According to r2SCAN meta-GGA, CeCo2GeSi in I4mm has a magnetization M of 0.14 μB/atom.
According to DFT (PBE), ThRuB2 in No. 62 has a magnetization M of 0.00 μB/atom.
According to r2SCAN+U, BaFeO3 in No. 160 has a magnetization M of 0.00 μB/atom. Experimentally, BaFeO3 (cubic perovskite, Pm-3m) has a saturation moment per atom of 0.7 μB (powder, in a saturating field, magnetisation).
At the HSE06+D3 level, Ga2I3 in No. 14 shows a magnetization M of 0.00 μB/atom.